DFT results

| Formula | Symmetry | System | Method | Remark | Result | observed |
|---|---|---|---|---|---|---|
| AuAlSTe | I212121, #24 | - | DFT (PBEsol) | - | volumetric mass density 6.452 g cm⁻³; average nearest-neighbor distance 2.434 Å; cell parameter a 5.855 Å; lattice parameter b 5.939 Å; c lattice constant 11.36 Å; mean bond length between the Au site and its 4 nearest neighbours 2.612 Å | - |
| Pb2MnTe4 | R-3m | - | r²SCAN+rVV10 | - | volumetric mass density 7.338 g cm⁻³; average nearest-neighbor distance 2.925 Å; cell parameter a 4.216 Å; c lattice constant 43.22 Å; mean bond length between the Pb site and its 3 nearest neighbours 2.994 Å | - |
| BiInAs2 | R3m, #160 | - | rev-vdW-DF2 | - | volumetric mass density 7.752 g cm⁻³; average nearest-neighbor distance 2.884 Å; cell parameter a 4.028 Å; c lattice constant 21.66 Å; mean bond length between the In site and its 3 nearest neighbours 2.840 Å | - |
| Ag5Li3 | P4/mmm, #123 | at a pressure of 12 GPa | DFT (r2SCAN) | - | volumetric mass density 8.025 g cm⁻³; average nearest-neighbor distance 2.647 Å; shortest center-to-vertex distance in the Li coordination polyhedron 2.539 Å; longest Li bond length in the first coordination shell 2.873 Å; ΔV/V -17.56 % | - |
| Cu2GeTe3 | Imm2, #44 | - | DFT (r2SCAN) | - | volumetric mass density 6.014 g cm⁻³; average nearest-neighbor distance 2.567 Å; cell parameter a 4.288 Å; lattice parameter b 12.65 Å; c lattice constant 5.932 Å; shortest Cu–X distance (X any atom) 2.554 Å | a = 4.212 Å (X-ray powder diffraction, on the paper's own axes); Cu2GeTe3 (phase not stated): density = 5.92 g/cm³ |
| ZnV2O4 | R3m, #160 | alternating spin-up and spin-down (11-20) planes | DFT (PBEsol) | doubtful: a label or description may not fit the structure that was computed | volumetric mass density 5.462 g cm⁻³; average nearest-neighbor distance 1.921 Å | ZnV2O4 (spinel, Fd-3m): density = 5.17 g/cm³ (X-ray density) |
| Mo3Au2 | I4/mmm, #139 | - | DFT (r2SCAN) | - | volumetric mass density 13.79 g cm⁻³; average nearest-neighbor distance 2.706 Å; cell parameter a 3.344 Å; c lattice constant 14.69 Å; mean bond length between the Mo site and its 14 nearest neighbours 2.938 Å | - |
| MnIr2Ga4 | R-3m, #166 | - | DFT (PBEsol) | - | volumetric mass density 11.47 g cm⁻³; average nearest-neighbor distance 2.522 Å; cell parameter a 4.221 Å; c lattice constant 20.21 Å; first-shell ⟨d⟩ at the Ga site 2.723 Å | - |
| VPb2 | P6222, #180 | - | DFT (r2SCAN) | not the ground state | volumetric mass density 10.33 g cm⁻³; average nearest-neighbor distance 3.172 Å; cell parameter a 5.617 Å; c lattice constant 8.215 Å; mean bond length between the Pb site and its 10 nearest neighbours 3.221 Å | - |
| ZrPoTe | P63mc, #186 | - | r²SCAN+D3(BJ) | - | volumetric mass density 7.309 g cm⁻³; average nearest-neighbor distance 2.929 Å; cell parameter a 4.010 Å; c lattice constant 13.96 Å; mean bond length between the Po site and its 3 nearest neighbours 3.004 Å | - |
| FeIr3Ga4 | Im-3m, #229 | - | DFT (r2SCAN) | - | volumetric mass density 14.13 g cm⁻³; average nearest-neighbor distance 2.591 Å; cell parameter a 5.984 Å; mean bond length between the Fe site and its 8 nearest neighbours 2.591 Å | - |
| GeH4 | I-43m, #217 | - | HSE06+D3 | - | volumetric mass density 1.620 g cm⁻³; average nearest-neighbor distance 1.523 Å | - |
| MnFe3Ni12 | P4/mmm, #123 | - | DFT (PBEsol) | - | volumetric mass density 9.014 g cm⁻³; average nearest-neighbor distance 2.459 Å; cell parameter a 3.495 Å; c lattice constant 13.97 Å; mean bond length between the Fe site and its 12 nearest neighbours 2.466 Å | - |
| RuCoNi2Al4 | Amm2, #38 | - | DFT (PBEsol) | - | volumetric mass density 6.653 g cm⁻³; average nearest-neighbor distance 2.474 Å; cell parameter a 2.964 Å; lattice parameter b 5.695 Å; c lattice constant 11.39 Å; mean bond length between the Ru site and its 14 nearest neighbours 2.683 Å | - |
| TaNbInC | P-3m1 | - | DFT (r2SCAN) | - | volumetric mass density 10.61 g cm⁻³; average nearest-neighbor distance 2.395 Å; cell parameter a 3.166 Å; c lattice constant 14.45 Å; mean bond length between the Ta site and its 3 nearest neighbours 2.183 Å | - |
| BaSe | P63/mmc, #194 | - | hybrid DFT (HSE06) | - | volumetric mass density 4.059 g cm⁻³; average nearest-neighbor distance 3.219 Å; cell parameter a 5.575 Å; c lattice constant 6.575 Å; mean bond length between the Ba site and its 4 nearest neighbours 3.236 Å | BaSe (cubic, Fm-3m): density = 5.02 g/cm³ (298 K) |
| GeAs2S2Te2 | Imm2 | - | DFT (r2SCAN) | - | volumetric mass density 5.067 g cm⁻³; average nearest-neighbor distance 2.424 Å; cell parameter a 5.474 Å; lattice parameter b 5.694 Å; c lattice constant 11.39 Å; mean bond length between the As site and its 6 nearest neighbours 2.825 Å | - |
| ZnSeO4 | I41/a, #88 | uniaxial strain ε = +0.75% along [100] | r²SCAN+D3(BJ) | - | volumetric mass density 5.065 g cm⁻³; average nearest-neighbor distance 1.719 Å; shortest center-to-vertex distance in the Zn coordination polyhedron 2.009 Å; longest Zn bond length in the first coordination shell 2.009 Å | - |
| UNiSb2 | P4/nmm, #129 | - | DFT (PBEsol) | not the ground state | volumetric mass density 10.90 g cm⁻³; average nearest-neighbor distance 2.793 Å; cell parameter a 4.298 Å; c lattice constant 8.911 Å; mean bond length between the Ni site and its 12 nearest neighbours 2.862 Å | a = 4.322, c = 9.081 Å |
| AuAgSi4P4 | P2/c, #13 | - | DFT (PBEsol) | - | volumetric mass density 4.486 g cm⁻³; average nearest-neighbor distance 2.304 Å; cell parameter a 5.707 Å; lattice parameter b 5.658 Å; c lattice constant 12.41 Å; conventional-cell β 90.48 ° | - |
| ZrSn3S6Te2 | P3m1, #156 | - | r²SCAN+D3(BJ) | - | volumetric mass density 4.959 g cm⁻³; average nearest-neighbor distance 2.636 Å; cell parameter a 3.748 Å; c lattice constant 24.63 Å; mean bond length between the Zr site and its 3 nearest neighbours 2.535 Å | - |
| SnP | R-3m | - | r²SCAN+D3(BJ) | - | volumetric mass density 4.646 g cm⁻³; average nearest-neighbor distance 2.531 Å; cell parameter a 3.920 Å; c lattice constant 24.12 Å; mean bond length between the Sn site and its 4 nearest neighbours 2.609 Å | SnP (hexagonal): density = 4.98 g/cm³ (298 K) |
| Bi3RuMn2O9 | C2/m, #12 | - | DFT (r2SCAN) | - | volumetric mass density 8.775 g cm⁻³; average nearest-neighbor distance 2.031 Å; cell parameter a 5.684 Å; lattice parameter b 5.521 Å; c lattice constant 11.84 Å; conventional-cell β 90.09 ° | - |
| Pd3Ga | Pm-3m, #221 | - | DFT (r2SCAN) | - | volumetric mass density 10.98 g cm⁻³; average nearest-neighbor distance 2.750 Å; cell parameter a 3.889 Å; mean bond length between the Ga site and its 12 nearest neighbours 2.750 Å | - |